First-principles data

Q: What does GGA-PBEsol give for La2VMnS6 (Fm-3m) (remark: not the ground state)?
A: The formation energy is -1.32 eV/atom.

Q: What does LAK give for zinc-blende GaAs (F-43m)?
A: The volume is 23.9 Å³/atom.
In the lab, GaAs (F-43m) shows a volume of 22.59 Å³/atom (diffraction).

Task: estimate the PBE+D3(BJ) result for monoclinic HfZrSe2Te2 (#6) (ε_[010] = +1%, uniaxial).
Answer: volume 26.7 Å³/atom

Task: estimate the GGA-PBEsol result for monoclinic SnZn2O3 (#8) (remark: doubtful).
Answer: hole mass (harmonic mean over directions) 4.364 m_e

Task: estimate the GGA-PBE result for hexagonal PdSe (#186).
Answer: formation energy -0.10 eV/atom

Task: estimate the r²SCAN result for ZrP (Fm-3m) (at 2.5 GPa) (remark: without LO-TO splitting).
Answer: highest zone-center phonon frequency 324 cm-1

Q: What does MACE-MPA-0 (machine-learned potential) give for monoclinic Pt2GeSi (#4) (remark: doubtful)?
A: The shear modulus (Hill average) is 36.84 GPa, the Young's modulus (Hill average) is 102.5 GPa, the Poisson's ratio (Hill average) is 0.392, the longitudinal speed of sound in a polycrystal is 4.016 km/s, the transverse speed of sound in a polycrystal is 1.695 km/s and the elastic Debye temperature is 226.9 K.

Task: estimate the GGA-PBE result for tetragonal ZrMnAuIn (#99) ((110) plane strained biaxially by +1%).
Answer: density of states within about 0.2 eV of the Fermi level 0.777 states/eV per atom, mean Fermi velocity 3.372 10⁵ m/s, spin polarisation near the Fermi level -46.92 %, largest spin moment on one atom 3.221 μB and mean in-plane stress, positive in tension 1.615 GPa

Task: estimate the MACE-MPA-0 (machine-learned potential) result for Mg2HgZnS4 (Cm).
Answer: formation energy -0.88 eV/atom

Task: estimate the GGA-PBEsol result for orthorhombic Hf3Zn (#25) (constrained to the Ti3Zn lattice).
Answer: density of states within about 0.2 eV of the Fermi level 0.712 states/eV per atom and mean Fermi velocity 3.006 10⁵ m/s

Task: estimate the HSE06@PBE result for wurtzite CdTe ((0001) plane strained biaxially by -2%).
Answer: theoretical band gap 1.28 eV
As measured, CdTe (wurtzite, P63mc) has a band gap of 1.53 eV (nanostructure, micro-photoluminescence).

Task: estimate the GGA-PBE result for orthorhombic Sc4InN5 (#71).
Answer: lattice constant a 3.222 Å, lattice constant b 4.546 Å, lattice constant c 16.04 Å, density 5.154 g/cm³, mean distance to the nearest neighbour 2.239 Å and shortest distance from Sc to its first shell of neighbours 2.213 Å

Q: What does r²SCAN give for monoclinic HfZr2Ti3N6 (#12) ((001) plane strained biaxially by -1%)?
A: The density of states within about 0.4 eV of the Fermi level is 0.414 states/eV per atom, the energy relative to the unstrained cell is 4.194 meV/atom and the mean in-plane stress, positive in tension is -5.952 GPa.

Task: estimate the GGA-PBE result for La2NiAl8 (P4/mmm).
Answer: formation energy -0.36 eV/atom

Q: What does MACE-MPA-0+D3(BJ) (machine-learned potential) give for Hf2SSe3 (P3m1) (-1.5% biaxial strain in the (0001) plane)?
A: The energy relative to the unstrained cell is 4.701 meV/atom and the mean in-plane stress, positive in tension is -2.215 GPa.

Task: estimate the MACE-MPA-0 (machine-learned potential) result for monoclinic SnGeO4 (#14) ((001) in-plane biaxial strain of +3%, no out-of-plane cell relaxation).
Answer: energy relative to the unstrained cell 23.13 meV/atom and mean in-plane stress, positive in tension 10.18 GPa

Q: What does PET-OMAD-S+D3(BJ) (machine-learned potential) give for trigonal Cd2AsCl (#156) ((0001) plane strained biaxially by -2.4%)?
A: The lowest optical phonon at the zone centre (negative if imaginary) is 21.22 cm⁻¹.

Task: estimate the revPBE result for tetragonal SnSrTi2O6 (#99) (remark: doubtful).
Answer: hole mass (harmonic mean over directions) 0.754 m_e

Task: estimate the HSE result for orthorhombic HfGeO4 (#65).
Answer: theoretical smallest direct gap 3.158 eV

Task: estimate the SevenNet-l3i5 (machine-learned potential) result for orthorhombic AuIn3PAs3 (#38).
Answer: lowest optical phonon at the zone centre (negative if imaginary) 25.60 cm⁻¹

Task: estimate the GGA-PBEsol result for tetragonal MnFe6Ni (#123).
Answer: volume 10.9 Å³/atom

Task: estimate the GGA-PBEsol result for cubic K2SeBr6 (#225) ((001) plane strained biaxially by -1%).
Answer: energy relative to the unstrained cell 0.499 meV/atom and mean in-plane stress, positive in tension -0.237 GPa

Task: estimate the GFN1-xTB (tight binding) result for a sheet of MoWS4 (+3% uniaxial strain in its plane, at right angles to a shortest lattice vector).
Answer: mean electron effective mass 0.46 m_e

Q: What does r2SCAN+D3(BJ) give for CdI2-type MgCl2 ((0001) plane strained biaxially by +0.5%) (remark: doubtful)?
A: The lattice constant c is 5.811 Å.
When unstrained MgCl2 (P-3m1) is measured, a = 3.641, c = 5.927 Å (diffraction).